{"formula": "cubic perovskite calcium zirconium trioxide", "observed": "a = 4.02 Å (diffraction)", "xc": "DFT-PBE", "length of lattice vector a [angstrom]": 4.136}
{"formula": "rutile magnesium difluoride", "observed": "highest zone-centre phonon = 515 cm⁻¹ (polarized Raman scattering at room temperature)", "xc": "PBE+D3", "remark": "without LO-TO splitting", "highest Γ-point phonon frequency [1/cm]": 504}
{"formula": "Heusler Co2TiSi", "observed": "formation enthalpy = -245 kJ/mol (give or take 0.018, at 298 K, by direct synthesis calorimetry)", "xc": "BEEF-vdW", "heat of formation [eV per atom]": -0.65}
{"formula": "manganese germanium phosphide chalcopyrite", "xc": "DFT-HSE06", "remark": "in its own antiferromagnetic order", "magnetic moment [μ_B/atom]": 0.00}
{"formula": "fluorite europous fluoride", "observed": "zone-centre LO phonon = 347 cm⁻¹ (fluorite, 298 K)", "xc": "rev-vdW-DF2", "remark": "the same as its TO mode, since it is a metal in this method", "long-wavelength LO phonon frequency ωLO [1/cm]": 173}
{"formula": "neodymium zirconium oxide", "sg": "#227", "xc": "r2SCAN+rVV10", "remark": "the highest of several", "long-wavelength LO phonon frequency ωLO [1/cm]": 674}
{"formula": "PtHg2", "sg": "P4/mmm", "observed": "formation enthalpy = -44.4 kJ/mol (quoted)", "xc": "r2SCAN+rVV10, corrected for spin-orbit coupling", "heat of formation [eV per atom]": -0.11}
{"formula": "thenardite (Na2SO4)", "sg": "Fddd", "case": "on the r2SCAN structure", "observed": "refractive index = 1.477 (thenardite, at 589 nm), size of the birefringence = 0.015 (thenardite, single crystal, at 589 nm)", "xc": "DFT-HSE06", "remark": "on the structure from r²SCAN, of the electrons alone, at long wavelengths", "refractive index n": 1.47, "birefringence": 0.0146}